First-principles data

optB88-vdW gives S [Cmme] (remark: doubtful) a harmonic average of the effective mass of holes over crystal directions of 0.503 mₑ.
GGA-PBEsol predicts that AgLiWO4 [C2] (C2 order) (remark: doubtful: the gap is so narrow that the bands may be inverted) has a harmonic average of the effective mass of holes over crystal directions of 2.688 mₑ.
GGA-PBEsol gives K2PdH3Cl [Amm2] (remark: doubtful) a harmonic average of the effective mass of holes over crystal directions of 0.888 mₑ.
r²SCAN predicts that LaInS2 [R-3m] (+3% biaxial strain in the (0001) plane) has a harmonic average of the effective mass of holes over crystal directions of 0.386 mₑ, a strain energy Es of 11.54 meV atom⁻¹ and an average in-plane stress (σxx + σyy)/2 (tensile > 0) of 2.106 GPa.
GGA-PBEsol predicts that Rb2CaMn2Te4 [C2/m] has a harmonic average of the effective mass of holes over crystal directions of 0.645 mₑ and a maximum site-projected spin moment of 3.923 Bohr magnetons.
r²SCAN gives SiN2 [Pa-3] (+1.2% uniaxial strain along [001]) (remark: doubtful) a harmonic average of the effective mass of holes over crystal directions of 0.703 mₑ.
GGA-PBEsol gives MgAu2SiS4 [I-42m] a harmonic average of the effective mass of holes over crystal directions of 0.285 mₑ.
GGA-PBEsol predicts that Cu2TiSe2Te [Imm2] (+1.5% biaxial strain in the (001) plane) (remark: doubtful: the gap is so narrow that the bands may be inverted) has a harmonic average of the effective mass of holes over crystal directions of 0.454 mₑ.
r2SCAN+D3(BJ) predicts that ZrICl [P1] (P1 order) has a harmonic average of the effective mass of holes over crystal directions of 0.985 mₑ and an energy relative to the ordered C2/m structure of 36.58 meV atom⁻¹.
TASK gives CaPbTeO6 [P312] (on the lattice of SrPbTeO6) a harmonic average of the effective mass of holes over crystal directions of 4.984 mₑ.
rVV10 predicts that C6H4ClAs3 [P-1] (remark: doubtful) has a harmonic average of the effective mass of holes over crystal directions of 0.658 mₑ.
DFT-LDA gives C6H10F6N2Si [P2/c] (at 4 GPa) a harmonic average of the effective mass of holes over crystal directions of 3.188 mₑ.
mBJ gives PbCd4Se5 [Imm2] a harmonic average of the effective mass of holes over crystal directions of 2.131 mₑ.
GGA-PBEsol gives YBr3 [Pmmn] (remark: doubtful) a harmonic average of the effective mass of holes over crystal directions of 1.482 mₑ.
r2SCAN+rVV10 gives 2H-WSe2 [P63/mmc] (+1.12% shear strain between [11-20] and [1-100]) a harmonic average of the effective mass of holes over crystal directions of 0.828 mₑ, a strain energy Es of 0.645 meV atom⁻¹ and a shear component of the stress tensor of 0.890 GPa. Experiment gives WSe2 (2H (Bernal-stacked) bilayer, P63/mmc) a hole mass of 0.38 m_e (few layers, 2 layers, scanning SET compressibility).
GGA-PBEsol gives Li4CdP2 [R-3m] a harmonic average of the effective mass of holes over crystal directions of 0.625 mₑ.
GGA-PBEsol predicts that Pb4CdS4Te [I4/m] (+1% uniaxial strain along [100], other dimensions held) (remark: doubtful) has a harmonic average of the effective mass of holes over crystal directions of 0.404 mₑ.
r²SCAN predicts that scheelite-type YVO4 (-3% uniaxial strain along [001]) (remark: doubtful) has a harmonic average of the effective mass of holes over crystal directions of 2.221 mₑ.
rev-vdW-DF2 predicts that Ga5Al3Te3Se5 [P3m1] (at 0.5 GPa) has a harmonic average of the effective mass of holes over crystal directions of 0.321 mₑ.
vdW-DF gives Cd2HgS2Se [Imm2] (remark: doubtful: the gap is so narrow that the bands may be inverted) a harmonic average of the effective mass of holes over crystal directions of 0.112 mₑ.
r2SCAN+SOC predicts that CsSiN [P4/nmm] (remark: doubtful) has a harmonic average of the effective mass of holes over crystal directions of 2.250 mₑ.
DFT-LDA predicts that AgC6F5 [Cmcm] (+2.25% shear strain between [001] and [100]) has a harmonic average of the effective mass of holes over crystal directions of 1.052 mₑ.
rVV10 gives CsCoS2 [R3m] (on the lattice of CsIrS2) a harmonic average of the effective mass of holes over crystal directions of 2.345 mₑ.
r²SCAN predicts that Ag2CdSiSe3Te [Cm] (at 0.5 GPa) has a harmonic average of the effective mass of holes over crystal directions of 0.822 mₑ.